DFT results

- HfTaSe4 in P2/m: PBE+D3(BJ) atomic volume 22.3 Å³ per atom
- wurtzite zinc(II) sulfide: DFT-LDA atomic volume 18.5 Å³ per atom; vs measured: volume 19.81 Å³/atom (diffraction)
- VTi2Zr3C6 in C2/m: DFT (PBE) atomic volume 11.4 Å³ per atom
- ordered Sr2Hf0.5Zr0.5O4 in P2/m: DFT (PBE) atomic volume 15.2 Å³ per atom